First-principles data

GaAlSb2 in R3m, -1% biaxial strain in the (0001) plane by PET-MAD-S 1.6 (machine-learned potential) (remark: without LO-TO splitting) → ω_max(Γ) 320 cm-1
Au2BrI in Amm2, on the lattice of Au2ClI by PBE+D3(BJ) (remark: without LO-TO splitting) → ω_max(Γ) 201 cm-1
InGa2Al2As5 in Imm2 by SevenNet-l3i5 (machine-learned potential) (remark: without LO-TO splitting) → ω_max(Γ) 342 cm-1
MgCdZn2S4 in Cm by MACE-MPA-0 (machine-learned potential) (remark: without LO-TO splitting) → ω_max(Γ) 329 cm-1
GeBi2Te4 in I-4m2 by PET-OMat-S (machine-learned potential) (remark: without LO-TO splitting) → ω_max(Γ) 105 cm-1 [measured: GeBi2Te4 (R-3m): highest zone-centre phonon 152 cm⁻¹ (single crystal, 300 K, Raman scattering)]
Al2Cu in P-3m1 by DFT (PBE) (remark: without LO-TO splitting) → ω_max(Γ) 338 cm-1
CdMgSTe in R3m, +3% biaxial strain in the (10-10) plane, other dimensions held by DFT (PBE) (remark: without LO-TO splitting) → ω_max(Γ) 235 cm-1
luzonite-type In3GaAs4 in P-43m by DFT (PBE) (remark: doubtful; without LO-TO splitting) → ω_max(Γ) 216 cm-1
HgZnTe2 in P-4m2, -2.25% uniaxial strain along [110], other dimensions held by PBE+D4 (remark: without LO-TO splitting) → ω_max(Γ) 154 cm-1
TiMoN2 in R-3m by DFT (PBE) (remark: without LO-TO splitting) → ω_max(Γ) 576 cm-1
AuLi2AsSe4 in P-42m, on the lattice of AuLi2AsS4 by DFT (PBEsol) (remark: without LO-TO splitting) → ω_max(Γ) 480 cm-1
WMoS4, ultrathin sheet, +2% biaxial strain in its plane by PET-OMat-S (machine-learned potential) (remark: without LO-TO splitting) → ω_max(Γ) 438 cm-1
rocksalt LiCl, -1% biaxial strain in the (001) plane by r2SCAN+D3(BJ) (remark: doubtful; without LO-TO splitting) → ω_max(Γ) 292 cm-1 [measured: LiCl (Fm-3m): highest zone-centre phonon 201 cm⁻¹ (film, far-infrared transmission)]
K4HI3 in P4/mmm by PBE+D3 (remark: without LO-TO splitting) → ω_max(Γ) 472 cm-1
Si3C in R3m by PBE+D3(BJ) (remark: without LO-TO splitting) → ω_max(Γ) 724 cm-1
Sc5Al2N7 in C2/m by SevenNet-l3i5 (machine-learned potential) (remark: without LO-TO splitting) → ω_max(Γ) 738 cm-1
perovskite KMgH3, +1.5% biaxial strain in the (001) plane, other dimensions held by DFT (PBEsol) (remark: without LO-TO splitting) → ω_max(Γ) 1217 cm-1
Ge5Si in P-3m1, -3% biaxial strain in the (0001) plane, other dimensions held by GFN1-xTB (tight binding) (remark: without LO-TO splitting) → ω_max(Γ) 357 cm-1
PbBrI, sheet by DFT (PBEsol) (remark: without LO-TO splitting) → ω_max(Γ) 133 cm-1
SrCaSn2O6 in P4/mmm by SevenNet-0 (machine-learned potential) (remark: without LO-TO splitting) → ω_max(Γ) 746 cm-1
Co3Ni2Si10 in C2/m by PET-OMat-S (machine-learned potential) (remark: without LO-TO splitting) → ω_max(Γ) 387 cm-1
Rb2TeCl3Br3 in R3m by DFT (PBEsol) (remark: without LO-TO splitting) → ω_max(Γ) 257 cm-1
Si in C2/m, +3.6% uniaxial strain along [100] by GFN1-xTB (tight binding) (remark: without LO-TO splitting) → ω_max(Γ) 458 cm-1 [measured: unstrained Si (diamond cubic, Fd-3m): highest zone-centre phonon 520 cm⁻¹ (single crystal, micro-Raman)]
SnGe2SiO8 in C2 by DFT (PBEsol) (remark: without LO-TO splitting) → ω_max(Γ) 1033 cm-1
CsH2SbO4 in P2_1 by MACE-MPA-0 (machine-learned potential) (remark: without LO-TO splitting) → ω_max(Γ) 2522 cm-1
MoSSe, ultrathin sheet, +1.2% biaxial strain in its plane by PET-OMAD-S (machine-learned potential) (remark: without LO-TO splitting) → ω_max(Γ) 424 cm-1
Ba3HfZrSnO9 in Amm2 by MACE-MPA-0 (machine-learned potential) (remark: without LO-TO splitting) → ω_max(Γ) 710 cm-1
PtCo3Ge4 in Pm by PET-OMat-S (machine-learned potential) (remark: without LO-TO splitting) → ω_max(Γ) 293 cm-1
EuH2 in Fm-3m by PET-OMat-S (machine-learned potential) (remark: without LO-TO splitting) → ω_max(Γ) 903 cm-1
Y4PSe3 in Pm-3m by PET-MAD-S 1.6 (machine-learned potential) (remark: without LO-TO splitting) → ω_max(Γ) 238 cm-1
Sn2P in I4_1/amd by PBE+D3(BJ) (remark: without LO-TO splitting) → ω_max(Γ) 246 cm-1
Al2SeS, ultrathin sheet by DFT (PBEsol) (remark: without LO-TO splitting) → ω_max(Γ) 475 cm-1